Calculated properties

RuNi$_3$Sc$_4$ (P4/mmm)
functional: r2SCAN meta-GGA
width of hyperbolic range: 0.00 eV
mean interband ε2 from 800 to 2500 nm: 29

Sc2MnPtC (P4/mmm)
functional: r2SCAN meta-GGA
sizes of spin moments (with spin-orbit coupling, Mn): 2.87 μB

NpTlRb$_2$F$_8$ (I-4m2)
functional: r2SCAN+U
mean Bader charge (Rb): 0.92 e
mean Bader charge (Tl): 0.93 e
mean Bader charge (Np): 3.07 e
mean Bader charge (F): -0.73 e

PdIrSr$_6$Ba$_2$ (Fm-3m)
functional: r2SCAN meta-GGA
nearest neighbours (Sr–Ir): 2.98 Å
nearest neighbours (Sr–Pd): 3.12 Å
nearest neighbours (Ba–Sr): 4.31 Å

PuTiBr6 (C2/m)
functional: r2SCAN+U+rVV10 shifted to the HSE06 gap
calculated onset above band gap: 0.43 eV
onset of direct absorption at 10 per μm: 3.46 eV
direct absorption at 589 nm: 0.00 per μm
efficiency of an ideal solar cell 0.5 μm thick by direct absorption: 7.3 %

PtCuBiS$_3$ (P2$_1$2$_1$2$_1$)
functional: r2SCAN shifted to the HSE06 gap
refractive index at long wavelengths: 3.83
electronic permittivity: 14.7
refractive index at 589 nm: 4.40
birefringence at long wavelengths: 0.234
birefringence at 589 nm: 0.279
onset of direct absorption at 1 per μm: 1.41 eV

zincblende magnesium selenide
functional: GW (G0W0@r2SCAN)
calculated band gap: 4.63 eV
expt.: band gap 4.0 eV (zincblende)

Pt$_6$La$_2$GeB (I4mm)
functional: r2SCAN meta-GGA
states at the Fermi level per eV per atom of its element (La 5d): 0.53
states at the Fermi level per eV per atom of its element (La 4f): 0.072
states at the Fermi level per eV per atom of its element (Pt 5d): 0.22
states at the Fermi level per eV per atom of its element (Ge 4s): 0.057
states at the Fermi level per eV per atom of its element (Ge 4p): 0.32
states at the Fermi level per eV per atom of its element (B 2p): 0.28

CsB3H8 (Cmcm)
functional: r2SCAN meta-GGA
volume: 11.7 Å³/atom
expt.: CsB3H8 (Ama2): volume 11.91 Å³/atom (diffraction)

HfLa$_3$Sb$_5$ (P6$_3$/mcm)
functional: r2SCAN+rVV10
resistivity times mean free path along worst axis: 79.6 ×10⁻¹⁶ Ω m²

Ni5MnSe8 (F-43m)
functional: r2SCAN meta-GGA
shear modulus: 27.1 GPa
Young's modulus: 72.9 GPa
Poisson ratio: 0.34
density: 6.28 g/cm³
hydrostatic bulk modulus: 77.6 GPa
universal anisotropy index: 0.17

Zn$_2$AgMgLa$_4$ (R-3m)
functional: r2SCAN meta-GGA
field gradient Vzz (Mg): -0.26 ×10²¹ V/m²
field gradient's asymmetry (Mg): 0.00
quadrupole coupling size (Mg): 1.26 MHz
highest NQR line (Mg): 0.377 MHz
field gradient Vzz (Ag): 2.97 ×10²¹ V/m²
field gradient's asymmetry (Ag): 0.00

Zn$_3$W$_2$Sc$_4$C$_3$ (C2/c)
functional: r2SCAN meta-GGA
states at the Fermi level per eV per atom of its element (Sc 3d): 0.58
states at the Fermi level per eV per atom of its element (W 5d): 0.70
states at the Fermi level per eV per atom of its element (Zn 3d): 0.010
states at the Fermi level per eV per atom of its element (C 2p): 0.18

Au$_5$Ag$_6$Mg (C2/m)
functional: r2SCAN meta-GGA
permittivity at 633 nm (ε1): -17
permittivity at 633 nm (ε2): 3.5

BiIn$_2$Ca (P4/mmm)
functional: r2SCAN+rVV10
nearest neighbours (Ca–Bi): 3.27 Å
nearest neighbours (In–In): 3.27 Å

Pt$_3$PdFe$_2$ (Fddd)
functional: r2SCAN meta-GGA
net magnetic moment: 1.31 μB/atom